First-principles data

## rock-salt AlSb
r2SCAN meta-GGA results
density of states within about 0.4 eV of the Fermi level: 0.486 states/eV per atom
energy relative to the zinc blende structure: 311.2 meV/atom

## TiWSe5 [Pmn2_1, no. 31], at 2.5 gigapascals
DFT (PBE) results
lattice constant a: 4.572 Å
lattice constant b: 5.943 Å
lattice constant c: 14.85 Å
density: 5.157 g/cm³
mean distance to the nearest neighbour: 2.328 Å
mean distance from the Ti site to its 6 nearest neighbours: 2.684 Å

## S [P3121]
DFT-LDA results
elastic constant C33: 134.9 GPa
elastic constant C44: 21.88 GPa
Poisson's ratio (Hill average): 0.288
longitudinal speed of sound in a polycrystal: 3.872 km/s
transverse speed of sound in a polycrystal: 2.112 km/s
elastic Debye temperature: 253.2 K
measured: S (Fddd): Debye temperature = 180 K (calorimetric, from specific heat between half and 1.5 times theta); S (amorphous, glassy): Poisson's ratio = 0.379 (273 K)

## Ga4AlAs5 [Imm2, no. 44], ε_[010] = +2.25%, uniaxial
r2SCAN meta-GGA results
lattice constant a: 4.009 Å
lattice constant b: 20.48 Å
lattice constant c: 5.614 Å
density: 4.903 g/cm³
mean distance to the nearest neighbour: 2.456 Å
shortest distance from Al to its first shell of neighbours: 2.452 Å

## D022 TaAl3 [I4/mmm]
TPSS results
volume: 16 Å³/atom
measured: volume = 15.75 Å³/atom (293 K, diffraction)

## Ga4As [P-43m, no. 215]
rSCAN results
remark: doubtful: it includes the strain energy of another functional's geometry
energy of formation: 0.2 eV/atom

## TaMoRe2 [P2/m, no. 10]
PET-MAD-S 1.6 (machine-learned potential) results
energy of formation: -0.1 eV/atom

## NiBNP [P-6m2]
DFT-LDA results
volume: 13 Å³/atom